At the r2SCAN level, Hf2NbGe2 (P4/mbm) shows a density ρ of 10.97 g/cm³, a mean NN distance of 2.637 Å, a lattice parameter a of 6.930 Å, a lattice constant c of 3.750 Å and a ⟨d_NN⟩ (Hf site, 6-fold coordination) of 2.785 Å. According to PBEsol, Nb5WSi4 (P4/mmm) has a density ρ of 8.130 g/cm³, a mean NN distance of 2.722 Å, a lattice parameter a of 3.317 Å, a lattice constant c of 14.13 Å and a ⟨d_NN⟩ (Si site, 8-fold coordination) of 2.726 Å. According to r2SCAN, Zn4Pb3Se3Te4 (R3m) has a density ρ of 6.069 g/cm³, a mean NN distance of 2.693 Å, a lattice parameter a of 4.202 Å, a lattice constant c of 87.53 Å and a ⟨d_NN⟩ (Pb site, 4-fold coordination) of 3.112 Å. At the r2SCAN level, CdPd5Zn2 (P4_2/mmc) shows a density ρ of 10.69 g/cm³, a mean NN distance of 2.647 Å, a lattice parameter a of 6.300 Å and a lattice constant c of 6.072 Å. According to r2SCAN, Ag2HfSSe2 (C2/m) has a density ρ of 6.943 g/cm³, a mean NN distance of 2.541 Å, a lattice parameter a of 19.73 Å, a unit cell dimension b of 3.867 Å, a lattice constant c of 7.328 Å and an angle between the a and c axes of the conventional cell of 90.57 deg. According to r2SCAN, Nb2MoSe8 (C2/m) has a density ρ of 4.662 g/cm³, a mean NN distance of 2.430 Å, a lattice parameter a of 26.31 Å, a unit cell dimension b of 4.918 Å, a lattice constant c of 5.030 Å and an angle between the a and c axes of the conventional cell of 90.28 deg. In the lab, In2CuO4 (I4/mmm) shows a = 3.957, c = 12.08 Å (diffraction). According to PBEsol, In2CuO4 (I4/mmm) has a density ρ of 7.389 g/cm³, a mean NN distance of 2.060 Å, a lattice parameter a of 3.793 Å, a lattice constant c of 11.16 Å and a ⟨d_NN⟩ (In site, 4-fold coordination) of 2.183 Å. At the PBEsol level, MnPt2Sb (Fm-3m) shows a density ρ of 14.27 g/cm³, a mean NN distance of 2.777 Å, a lattice parameter a of 6.413 Å and a ⟨d_NN⟩ (Pt site, 8-fold coordination) of 2.777 Å. At the PBEsol level, MgMnPt2N (P4/mmm) (remark: not the ground state) shows a density ρ of 11.83 g/cm³, a lattice parameter a of 4.265 Å and a ⟨d_NN⟩ (Pt site, 2-fold coordination) of 2.133 Å. According to PBEsol, CrAu3 (Pm-3m) (biaxial ε_∥ = -1%, (001) plane) has a density ρ of 16.25 g/cm³, a mean NN distance of 2.829 Å, a shortest Cr–X distance (X in the first shell) of 2.829 Å, a longest Cr bond length in the first coordination shell of 2.866 Å and an ε_⊥ (normal to the (001) plane) of 1.571 %. According to PBEsol, In2BiSe (Imma) has a density ρ of 7.896 g/cm³, a mean NN distance of 2.974 Å, a lattice parameter a of 8.341 Å, a unit cell dimension b of 12.08 Å and a lattice constant c of 8.644 Å. According to r2SCAN, BaAl2GeO6 (R-3) has a density ρ of 4.551 g/cm³, a mean NN distance of 1.961 Å, a lattice parameter a of 4.914 Å, a lattice constant c of 18.84 Å and a ⟨d_NN⟩ (Al site, 3-fold coordination) of 1.876 Å. At the r2SCAN level, BaTiSe3 (I4/mcm) shows a density ρ of 5.452 g/cm³, a mean NN distance of 2.697 Å, a lattice parameter a of 6.998 Å, a lattice constant c of 10.50 Å and a ⟨d_NN⟩ (Ti site, 6-fold coordination) of 2.560 Å. According to HSE06, CdZn2HgSe3Te (Cm) (Cm order with 50% unlike pairs) has a density ρ of 6.094 g/cm³, a mean NN distance of 2.555 Å, a lattice parameter a of 14.74 Å, a unit cell dimension b of 8.542 Å, a lattice constant c of 8.560 Å and an angle between the a and c axes of the conventional cell of 125.2 deg. At the r2SCAN level, TiCo6Al6 (Immm) shows a density ρ of 5.557 g/cm³, a mean NN distance of 2.486 Å, a lattice parameter a of 4.838 Å, a unit cell dimension b of 8.337 Å, a lattice constant c of 8.348 Å and a ⟨d_NN⟩ (Co site, 10-fold coordination) of 2.476 Å. According to r2SCAN, TiFeGe (P6_3/mmc) has a density ρ of 7.380 g/cm³, a mean NN distance of 2.484 Å, a lattice parameter a of 4.146 Å, a lattice constant c of 5.331 Å and a ⟨d_NN⟩ (Ti site, 14-fold coordination) of 2.729 Å. According to PBEsol, MgHg2STe2 (P3m1) has a density ρ of 6.465 g/cm³, a mean NN distance of 2.675 Å, a lattice parameter a of 4.424 Å, a lattice constant c of 10.80 Å and a ⟨d_NN⟩ (Mg site, 4-fold coordination) of 2.649 Å. According to PBEsol, LiCd2GaS4 (I-4) has a density ρ of 4.049 g/cm³, a mean NN distance of 2.358 Å, a lattice parameter a of 5.595 Å, a lattice constant c of 11.26 Å and a ⟨d_NN⟩ (S site, 4-fold coordination) of 2.432 Å. At the r2SCAN level, Mg3HgZn3O7 (R3m) shows a density ρ of 5.511 g/cm³, a mean NN distance of 1.980 Å, a lattice parameter a of 3.254 Å, a lattice constant c of 57.32 Å and a ⟨d_NN⟩ (Hg site, 4-fold coordination) of 2.249 Å. According to PBEsol, FeNiSb (P-62m) (remark: not the ground state) has a density ρ of 9.001 g/cm³, a mean NN distance of 2.504 Å, a lattice parameter a of 6.223 Å, a lattice constant c of 3.900 Å and a ⟨d_NN⟩ (Sb site, 9-fold coordination) of 2.574 Å. According to r2SCAN, HfZr2NbS8 (I4/mmm) has a density ρ of 4.976 g/cm³, a mean NN distance of 2.656 Å, a lattice parameter a of 6.187 Å, a lattice constant c of 12.38 Å and a ⟨d_NN⟩ (S site, 4-fold coordination) of 2.680 Å. According to r2SCAN, Ga3B3As4Bi2 (P3m1) has a density ρ of 6.325 g/cm³, a mean NN distance of 2.280 Å, a lattice parameter a of 3.664 Å, a lattice constant c of 21.66 Å and a ⟨d_NN⟩ (Bi site, 4-fold coordination) of 2.846 Å. At the PBEsol level, Nb3Ru4Pt (I4/mmm) shows a density ρ of 11.96 g/cm³, a mean NN distance of 2.619 Å, a lattice parameter a of 4.421 Å, a lattice constant c of 12.47 Å and a ⟨d_NN⟩ (Pt site, 14-fold coordination) of 2.900 Å. According to rev-vdW-DF2, Hf2NbSe6 (C2/m) has a density ρ of 7.020 g/cm³, a mean NN distance of 2.640 Å, a lattice parameter a of 16.48 Å, a unit cell dimension b of 3.636 Å, a lattice constant c of 7.617 Å and an angle between the a and c axes of the conventional cell of 106.8 deg.